Calculated properties

- WMoNi2 [Pm]: DFT-r2SCAN average volume per atom 13 Å³ per atom
- strontium lead telluride (SrPbTe2) [R-3m]: PET-OMat-S (machine-learned potential) average volume per atom 37 Å³ per atom
- TaTiRu3Co3 [P4mm]: rSCAN average volume per atom 13 Å³ per atom
- chalcostibite CuSbS2, +1.5% uniaxial strain along [100]: PET-MAD-S 1.6 (machine-learned potential) average volume per atom 21 Å³ per atom; vs expt.: unstrained CuSbS2 (Pnma): volume = 20.70 Å³/atom (diffraction)
- MnCuAl2 [P4/mmm]: revTPSS average volume per atom 13 Å³ per atom
- Ta2Cs2TeSSe4 [P1]: rev-vdW-DF2 average volume per atom 31 Å³ per atom
- strontium copper oxide (Sr2CuO3) [Immm], -1% uniaxial strain along [001]: HISS average volume per atom 14 Å³ per atom; vs expt.: unstrained Sr2CuO3 (Immm): volume = 14.54 Å³/atom (diffraction)
- rubidium sodium cadmium fluoride (Rb2NaCdF6) [Fm-3m]: DFT-r2SCAN average volume per atom 16 Å³ per atom
- ZnAu2GeTe4 [I-4]: DFT-HSE06 average volume per atom 30 Å³ per atom
- CdZn3SiO6 [R3m]: SevenNet-0+D3(BJ) (machine-learned potential) average volume per atom 12 Å³ per atom
- cesium sodium selenide (CsNaSe) [P-6m2]: vdW-DF-cx average volume per atom 36 Å³ per atom; vs expt.: CsNaSe (P4/nmm): volume = 33.56 Å³/atom (diffraction)
- AlNaSiO4 [I-4]: PET-MAD-S 1.6 (machine-learned potential) average volume per atom 13 Å³ per atom; vs expt.: AlNaSiO4 (P32): volume = 13.44 Å³/atom (300 K, diffraction)
- calcium chromium oxide (Ca2CrO4) [I4/mmm]: DFT-PBEsol average volume per atom 11 Å³ per atom
- Zn2CaSiAs [I4mm]: TM average volume per atom 18 Å³ per atom
- WNi4 intermetallic [I4/mmm]: DFT-PBEsol average volume per atom 11 Å³ per atom; vs expt.: WNi4 (I4/m): volume = 11.67 Å³/atom (diffraction)
- Ti3Ru intermetallic [Immm], +1% biaxial strain in the (001) plane: DFT-HSE06 average volume per atom 16 Å³ per atom